Calculated properties

Task: estimate the PBE0 result for K2 S5 Sn2 (C2/c).
Answer: enthalpy of formation -0.84 eV atom⁻¹

In experiments on La10OSe14 (I41/acd), a = 15.888, c = 21.014 Å (153 K, diffraction).
Q: What does PBE+D3 give for La10OSe14 (I41/acd)?
A: The a is 15.805 angstrom and the c-axis lattice parameter is 20.915 angstrom.

Task: estimate the r2SCAN0 result for BaV6O11 (P63/mmc).
Answer: calculated energy gap 2.89 eV

Task: estimate the BLYP result for Tl3AsSe3 (R3m) (remark: it relaxed far from the starting structure).
Answer: enthalpy of formation -0.36 eV atom⁻¹

Experimentally, Ag1 Ge1 Yb1 (P-62m) has a = 7.052, c = 4.139 Å (diffraction).
Task: estimate the PBE0 result for Ag1 Ge1 Yb1 (P$\bar{6}$2m).
Answer: a 7.128 angstrom and c-axis lattice parameter 4.407 angstrom

Q: What does RPBE give for mullite-type BiMn$_{2}$O$_{5}$?
A: The electronic dielectric constant is 8.99.

In experiments on MgWO4 (P2/c), the static permittivity is 18 (298 K, component eps11, 5-500 kHz).
Task: estimate the r2SCAN+rVV10 result for monoclinic MgWO$_{4}$.
Answer: total (electronic + ionic) dielectric constant 13.1

When AgInO2 (R-3m) is measured, the volume is 14.63 Å³/atom (diffraction).
Q: What does revPBE+D3 give for 3R-AgInO$_{2}$?
A: The atomic volume is 14.9 A^3/atom.

Experiment gives ZnS (F-43m) a bulk modulus of 77.1 GPa (cubic).
Q: What does r2SCANh give for zinc-blende ZnS?
A: The bulk modulus B$_{0}$ is 80 GPa.

As measured, LiAl3 (Pm-3m) has a = 4.01 Å (δ' (L1_2), precipitate in Al-Li alloys).
Q: What does HSEsol give for δ′-LiAl3 (Pm-3m)?
A: The a is 4.000 angstrom.

Experiment gives VB2 (P6/mmm) a Young's modulus of 510 GPa.
Q: What does PBE+D3 give for AlB2-type VB$_{2}$ (P6/mmm)?
A: The rigidity modulus μ of the isotropic aggregate is 264 GPa, the orientation-averaged Young's modulus is 613 GPa, the Poisson coefficient ν in the isotropic approximation is 0.162, the stiffness matrix element C11 is 725 GPa, the stiffness matrix element C12 is 123 GPa and the stiffness matrix element C13 is 134 GPa.

Task: estimate the rev-vdW-DF2 result for NdGaO3 (Pnma).
Answer: enthalpy of formation -2.81 eV atom⁻¹

In experiments on P4O10 (R3c), the formation enthalpy is -2984 kJ/mol, or -2.2091 eV/atom (hexagonal, 298.15 K, relative to white P).
Q: What does PBEsol give for hexagonal P$_{4}$O$_{10}$ (remark: it relaxed far from the starting structure)?
A: The enthalpy of formation is -2.02 eV atom⁻¹.

Experimentally, HgTe (F-43m) has a volume of 33.70 Å³/atom (diffraction).
Task: estimate the revPBE+D3 result for coloradoite (HgTe).
Answer: atomic volume 34.6 A^3/atom

Measurements on TiNiSn (F-43m) find a volume of 17.44 Å³/atom (diffraction).
Task: estimate the B3LYP result for half-Heusler TiNiSn.
Answer: atomic volume 17.6 A^3/atom

Task: estimate the PBE+U result for calcite-type FeBO$_{3}$ (R$\bar{3}$c) (remark: in its own antiferromagnetic order).
Answer: net magnetic moment μ 0.00 μ_B/atom